{"compound": "Ba2YGaTe5", "space_group": "Cmc21", "system": "on the r2SCAN+rVV10 structure", "measured": "band gap = 1.08 eV (powder, diffuse reflectance)", "method": "DD-RSH-CAM", "calculated smallest valence-to-conduction band separation at the same k-point [eV]": 1.35}
{"compound": "Cs2AgBiBr6", "space_group": "Fm-3m", "measured": "Cs2AgBiBr6 (Fm-3m): smallest direct gap = 2.5 eV (film, optical absorption)", "method": "hybrid DFT (HSE06)", "calculated smallest valence-to-conduction band separation at the same k-point [eV]": 3.24}
{"compound": "chalcopyrite CdGeAs2", "space_group": "I-42d", "measured": "band gap = 0.57 eV", "method": "HSE06+D3", "calculated smallest valence-to-conduction band separation at the same k-point [eV]": 0.71}
{"compound": "OsO4", "space_group": "C2/c, #15", "method": "r²SCAN0", "calculated smallest valence-to-conduction band separation at the same k-point [eV]": 6.03}
{"compound": "Dy2S3", "space_group": "Pnma", "system": "on the r2SCAN structure", "measured": "band gap = 1.77 eV (orthorhombic)", "method": "hybrid DFT (HSE06)", "remark": "4f levels left out", "calculated smallest valence-to-conduction band separation at the same k-point [eV]": 1.51}
{"compound": "TlHgCl3", "space_group": "Pnma, #62", "system": "cell and ions relaxed in r2SCAN+rVV10", "measured": "band gap = 2.74 eV (single crystal, 292 K, optical absorption edge)", "method": "HISS", "calculated smallest valence-to-conduction band separation at the same k-point [eV]": 3.88}
{"compound": "K3Ta2AsS11", "space_group": "Cc, #9", "measured": "optical gap = 2.21 eV (powder, electronic absorption spectroscopy)", "method": "PBE0", "calculated smallest valence-to-conduction band separation at the same k-point [eV]": 3.61}
{"compound": "K2Sn2S5", "space_group": "C2/c", "method": "optB88-vdW", "calculated smallest valence-to-conduction band separation at the same k-point [eV]": 1.56}